PBE+D3(BJ) gives In2Zn3S6 (P3m1) a mean atomic volume of 21.3 Å³ per atom. In the lab, it shows a volume of 22.29 Å³/atom (diffraction).

DFT-r2SCAN gives B2 cobalt aluminide ((001)-plane biaxial strain: +1%) a mean atomic volume of 11.4 Å³ per atom.

PBE+U gives SmGd3Al4O12 (Pm) a mean atomic volume of 10.7 Å³ per atom.

GFN1-xTB (tight binding) predicts that copper (Cu) has a mean atomic volume of 14.0 Å³ per atom. When it is measured, the volume is 11.81 Å³/atom (diffraction).

DFT-PBE predicts that SnSiGe2 (P3m1) (-1% biaxial strain in the (0001) plane) has a mean atomic volume of 25.4 Å³ per atom.

PET-MAD-S 1.6 (machine-learned potential) predicts that CuPt-ordered In0.5Al0.5P (R3m) ((0001)-plane biaxial strain: -2.4%) has a mean atomic volume of 22.2 Å³ per atom.

DFT-PBEsol predicts that YCuSe2 (P21/c) has a mean atomic volume of 20.3 Å³ per atom.

PET-OMAD-S+D3(BJ) (machine-learned potential) predicts that Al2Sc5N7 (R-3m) (under uniaxial strain of +3% in the [11-20] direction) has a mean atomic volume of 10.3 Å³ per atom.

PET-OMat-S (machine-learned potential) gives MoGeSi (I4mm) ((001)-plane biaxial strain: +0.8%) a mean atomic volume of 14.6 Å³ per atom.

SevenNet-l3i5 (machine-learned potential) gives MnCrSi2 (P2_1) (under uniaxial strain of +1% in the [010] direction) a mean atomic volume of 11.8 Å³ per atom.

MACE-MPA-0 (machine-learned potential) gives ordered K0.5Rb0.5Au (Fm-3m) ((001)-plane biaxial strain: -0.8%) a mean atomic volume of 34.2 Å³ per atom.

DFT-PBE predicts that ordered Cd0.5Zn0.5S (R3m) ((0001)-plane biaxial strain: -1%) has a mean atomic volume of 22.6 Å³ per atom.

PET-OMat-S (machine-learned potential) gives Co2Fe (P-6m2) a mean atomic volume of 10.0 Å³ per atom.

PET-OMat-S (machine-learned potential) gives ordered Ta0.5Nb0.5As0.5P0.5 (Imm2) ((010)-plane biaxial strain: -3%) a mean atomic volume of 16.4 Å³ per atom.

CHGNet 0.3.0 (machine-learned potential) predicts that Ba2ZrSnO6 (P4/mmm) (at 6 GPa) has a mean atomic volume of 14.5 Å³ per atom.

PET-OMAD-S (machine-learned potential) predicts that ZrCu (Cm) has a mean atomic volume of 16.9 Å³ per atom.

rigid-ion Morse (force field) gives ordered BaZr0.5Ti0.5O3 (Fm-3m) ((001)-plane biaxial strain: +1%) a mean atomic volume of 13.9 Å³ per atom.

DFT-PBEsol predicts that NiAl (R-3m) has a mean atomic volume of 12.2 Å³ per atom. Experiment gives NiAl (Pm-3m) a volume of 11.96 Å³/atom (diffraction).

DFT-r2SCAN gives zinc metastannate (ZnSnO3) (C2/m) (under uniaxial strain of +2.4% in the [010] direction) a mean atomic volume of 12.3 Å³ per atom.

DFT-PBEsol gives ordered SnS0.5Se0.5 (Pmm2) (under uniaxial strain of -1.5% in the [010] direction) a mean atomic volume of 24.9 Å³ per atom.

DFT-PBEsol predicts that ordered Nb0.5Ta0.5VSi2 (Pmmm) (pressure: 16 GPa) has a mean atomic volume of 13.0 Å³ per atom.

DFT-PBEsol gives Ti4HfCN4 (R3m) (-2.25% biaxial strain in the (0001) plane) a mean atomic volume of 9.6 Å³ per atom.

SevenNet-0 (machine-learned potential) gives cubic double perovskite strontium chromium rhenium oxide ((110)-plane biaxial strain: +1.2%) a mean atomic volume of 12.6 Å³ per atom.

DFT-PBE predicts that ordered Zr0.5Ti0.5Si (Pmn2_1) ((010)-plane biaxial strain: -0.8%) has a mean atomic volume of 16.2 Å³ per atom.

DFT (LDA) gives LuPtCu4 (F-43m) a mean atomic volume of 13.2 Å³ per atom.

DFT-r2SCAN predicts that SnZn3O4 (C2/m) has a mean atomic volume of 11.9 Å³ per atom.

PET-OMat-S+D3(BJ) (machine-learned potential) predicts that VTa3O10 (Pm) ((001)-plane biaxial strain: -0.8%) has a mean atomic volume of 13.5 Å³ per atom.

PET-OMAD-S (machine-learned potential) gives ordered Hf0.5Zr0.5N (P-6m2) ((0001)-plane biaxial strain: +2.4%) a mean atomic volume of 12.0 Å³ per atom.

GFN1-xTB (tight binding) predicts that ordered In0.5Ga0.5N (P3m1) (under uniaxial strain of -2.4% in the [1-100] direction) has a mean atomic volume of 14.8 Å³ per atom.

DFT-PBE gives PbAgLaSb (P4/nmm) ((110)-plane biaxial strain: +1.5%) a mean atomic volume of 28.1 Å³ per atom.

DFT-PBE gives La2Ni2I (P-6m2) a mean atomic volume of 26.7 Å³ per atom.

DFT-PBEsol gives AlIn2N3 (P3m1) ((10-10)-plane biaxial strain: -2%) a mean atomic volume of 13.5 Å³ per atom.